With r²SCAN, we obtain for Ni$_4$Hf$_8$As$_3$P (Cm, #8) (-0.75% (001) biaxial strain) a near-Fermi-level density of states (DOS, window half-width ≈ 0.4 eV) of 0.565 states/eV per atom, an energy relative to the unstrained structure of 1.750 meV/atom and a mean biaxial stress (tension positive) of -2.354 GPa.
With HSE, we obtain for RuMn$_2$C$_6$P$_6$ (P$\bar{3}$1m, #162) a largest on-site spin moment of 4.069 μ_B.
Calculations on calcium arsenide (Ca$_3$As$_2$) (P6$_3$/mmc, #194) with PET-OMat-S+D3(BJ) (machine-learned potential) (remark: without LO-TO splitting) yield a top zone-centre optical mode of 286 cm⁻¹.
With r²SCAN, we obtain for CaO$_8$P$_2$Ti (C2/m) a cell volume per atom of 12.2 Å³ per atom.
Calculations on AlZnHf$_2$ (Amm2, #38) with MACE-MPA-0 (machine-learned potential) yield a frequency of the lowest Γ-point optical mode (negative values denote imaginary frequencies) of 85.81 cm⁻¹.
Calculations on Gd4SnPTe2 (P2/m) (P2/m order with 46% unlike pairs) with HSE yield a theoretical energy gap of 0.00 eV.
Calculations on hydrogen bromide (HBr) (P6$_3$/mmc, #194) with MS2 (remark: doubtful: it includes the strain energy of another functional's geometry) yield an energy per atom referenced to the Cmc21 structure of 545.8 meV/atom.
Calculations on AlGa$_7$Te$_3$Se$_5$ (P3m1, #156) with r²SCAN+D3(BJ) (remark: doubtful) yield an electron effective mass m* of 0.53 m₀.
With r²SCAN+rVV10, we obtain for FeGe$_2$F$_6$ (P$\bar{1}$, #2) (-1% (001) biaxial strain) a lattice parameter a of 4.967 Å, a b lattice parameter of 4.993 Å, a c of 5.809 Å, a calculated density of 3.947 g/cc, a mean nearest-neighbor separation of 1.887 Å and a shortest Fe–X distance (X in the first shell) of 2.025 Å.
Calculations on Ag$_2$SrSeTe (P3m1, #156) (+3% (10$\bar{1}$0) biaxial strain) with LDA yield a cell volume per atom of 25.6 Å³ per atom.
Calculations on MgAgPS$_2$O$_2$ (C2, #5) with HSE yield a theoretical energy gap of 3.69 eV.
With r²SCAN, we obtain for SnGa$_6$Pd$_8$Ge (R3, #146) (-0.5% (0001) biaxial strain) a strain component in the direction normal to (0001) of 0.501 %.
With r²SCAN, we obtain for GaNiSc$_2$O$_6$ (R3, #146) a cell volume per atom of 10.5 Å³ per atom.
Calculations on PbGe$_2$Si$_5$ (Pmm2, #25) with r²SCAN yield a lattice parameter a of 3.998 Å, a b lattice parameter of 4.002 Å, a c of 11.39 Å, a calculated density of 4.489 g/cc, a mean nearest-neighbor separation of 2.428 Å and a shortest Ge–X distance (X in the first shell) of 2.414 Å.
With LDA, we obtain for sulfur trioxide (SO$_3$) (Cmcm, #63) (remark: doubtful: it relaxed to a cell whose proportions differ from the given one's by over 8%) a cell volume per atom of 16.0 Å³ per atom. When SO3 (Pna21) is measured, the volume is 14.34 Å³/atom (diffraction).
Calculations on BiAu$_3$Te$_4$ (C2/m, #12) with HSE (remark: doubtful: it includes the strain energy of another functional's geometry) yield a formation energy from the elements of -0.09 eV/atom.